Computed values

## tetragonal C₈Si₅Zr₃ in P-4, No. 81, Sb_Si defect (site 4 of 4), site fraction 1/10
DFT-PBEsol results
remark: doubtful: it includes the strain energy of another functional's geometry
ΔE_sub: 2.30 eV

## tetragonal ordered Hf₀.₅Zr₀.₅O₂ in I4₁/a, No. 88
HSE06@PBE results
calculated minimum direct band gap: 6.280 eV

## monoclinic Cd₄MgSSe₅Zn in Pm, No. 6
MACE-MPA-0 (machine-learned potential) results
bulk elastic modulus: 44 GPa

## K5Cl3Br2 in C2/m
PET-MAD-S 1.6 (machine-learned potential) results
VRH shear modulus G: 10.51 GPa
polycrystalline Young's modulus (Hill): 26.12 GPa
VRH Poisson's ratio: 0.243
longitudinal wave speed cL in a polycrystal: 3.652 km/s
isotropic aggregate VS: 2.128 km/s
ΘD (elastic): 219.0 K

## AgIn in C2/m, (100) surface, 7.2 Å film
WC results
electron work function: 4.26 eV

## orthorhombic AuGe₄K₃ in Pmmn, No. 59
PET-MAD-S 1.6 (machine-learned potential) results
V/N: 30.4 A^3/atom
experiment: volume 30.13 Å³/atom (diffraction)

## hcp Rh in P63/mmc, (11-20) surface, 9.5 Å film
rev-vdW-DF2 results
near-Fermi-level density of states (DOS, window half-width ≈ 0.2 eV): 1.867 states/eV per atom

## tetragonal Ba₂BrClF₂ in P4mm, No. 99, Vac_F⁰ defect, 24-atom host supercell
DFT-PBEsol results
average displacement of first-nearest-neighbor atoms away from the defect site: 0.035 Å
max. displacement of host atoms: 0.041 Å

## cubic tantalum carbide(110) surface, slab thickness = 7.9 Å
DFT-PBEsol results
average nearest-neighbor distance ⟨dNN⟩: 2.143 Å
slab thickness d between the centres of the outermost atoms: 6.314 Å
shortest interatomic distance: 2.083 Å

## hexagonal RbC₈ (rubidium graphite) in P6/mmm, No. 191, (10-10) facet, slab thickness = 4.3 Å
DFT (LDA) results
surface energy per unit area: 2.49 J/m²

## monoclinic As₃Ga₃InP in Pm, No. 6, S_As defect (next to 2 Ga and 2 In), site fraction 1/12
MACE-MPA-0 (machine-learned potential) results
ΔE_sub: -0.45 eV

## tetragonal ordered Sn₀.₅Ge₀.₅Sb in I-42d, No. 122, Bi_Sn defect, 12.5% Bi doping
DFT-PBEsol results
remark: doubtful: the k-mesh, or the interpolation on it, may be too coarse
near-Fermi-level density of states (DOS, window half-width ≈ 0.4 eV): 0.488 states/eV per atom

## cubic Mg₂Si (magnesium silicide) in Fm-3m, No. 225, (110) facet, slab thickness = 8.9 Å
SCAN results
EA: 3.20 eV

## alpha-quartz SiO2 in P3121, neutral O vacancy, 27-atom cell, O-rich
SevenNet-l3i5 (machine-learned potential) results
E_form: 5.57 eV

## orthorhombic ZrO₂ (zirconia) in Pca2₁, No. 29
DFT-PBEsol results
a-axis lattice constant: 5.246 Å
b: 5.039 Å
lattice parameter c: 5.059 Å
density: 6.120 g cm⁻³
average nearest-neighbor distance ⟨dNN⟩: 2.060 Å
shortest interatomic distance: 2.029 Å
experiment: a = 5.26, b = 5.068, c = 5.077 Å (diffraction, on the paper's own axes); ZrO2 (phase not stated): density 5.89 g/cm³

## zincblende BiTl(110) surface, slab thickness = 19.4 Å
PET-OMat-S (machine-learned potential) results
remark: doubtful: the cells may differ in a second way, such as a distortion that only some of them made, so their differences needn't come from the stated change
surface energy per unit area: 0.18 J/m²

## hexagonal C₂NbV(11-20) surface in P-6m2, No. 187, slab thickness = 4.4 Å
DFT-PBEsol results
electron work function: 3.83 eV

## Y2ScAlO6 in R3, neutral Y vacancy (site 2 of 2), 40-atom cell, from the pure elements
DFT-r2SCAN results
E_form: 13.41 eV

## NiAg3In8 in P422
SevenNet-0 (machine-learned potential) results
V/N: 22.3 A^3/atom

## wolframite nickel tungstate(001) surface, slab thickness = 9.9 Å
LAK results
EA: 5.92 eV

## Sn2SSe in P21/m, sheet, 2 layers
HSE03 results
VBM depth below vacuum: 4.60 eV

## hexagonal ordered W₀.₅Mo₀.₅Te₂ in P-6m2, No. 187, Vac_Te⁰ defect (next to 3 W), 24-atom host supercell
DFT (LDA) results
calculated largest Eg near the Fermi energy: 0.237 eV
calculated energy gap between occupied and unoccupied states: 0.237 eV

## MgZnO2 in P3m1, (11-20) surface, 9.8 Å film
DFT-PBEsol results
EA: 3.67 eV

## hexagonal CoGeTi in P-62m, No. 189
DFT (LDA) results
net spin moment: 0.00 μ_B/atom

## Li2PdPt2SN8 in C2/m
DFT-PBE results
density: 7.043 g cm⁻³
average nearest-neighbor distance ⟨dNN⟩: 1.908 Å
a-axis lattice constant: 10.05 Å
b: 6.137 Å
lattice parameter c: 5.934 Å
angle β between the conventional lattice vectors a and c: 122.5 degrees

## fergusonite YNbO4 in C2/c
DFT-r2SCAN results
orientationally averaged effective hole mass (harmonic average): 1.822 m₀

## maldonite (Au₂Bi), Sb_Bi defect, site fraction 1/8
DFT-PBEsol results
remark: doubtful
near-Fermi-level density of states (DOS, window half-width ≈ 0.4 eV): 0.222 states/eV per atom

## monoclinic AgAu₃Pd₂(100) surface in C2/m, No. 12, slab thickness = 9.3 Å
DFT-PBEsol results
remark: doubtful
electron work function: 5.22 eV

## rhombohedral ordered In₀.₅Ga₀.₅S in R3m, No. 160, atomically thin sheet, 4-layer
PBE+D3(BJ) results
remark: doubtful
VBM depth below vacuum: 5.08 eV

## α-AgGaO2 in R-3m
DFT-PBEsol results
V/N: 11.9 A^3/atom
experiment: AgGaO2 (Pna21): volume 13.59 Å³/atom (293 K, diffraction)

## orthorhombic Cu₂RhZr₃(100) surface in Cmmm, No. 65, slab thickness = 9.1 Å
DFT-PBE results
near-Fermi-level density of states (DOS, window half-width ≈ 0.2 eV): 1.159 states/eV per atom

## orthorhombic Ge₄TiV in F222, No. 22, Ti_V⁰ defect, 36-atom host supercell
AM05 results
near-Fermi-level density of states (DOS, window half-width ≈ 0.4 eV): 0.439 states/eV per atom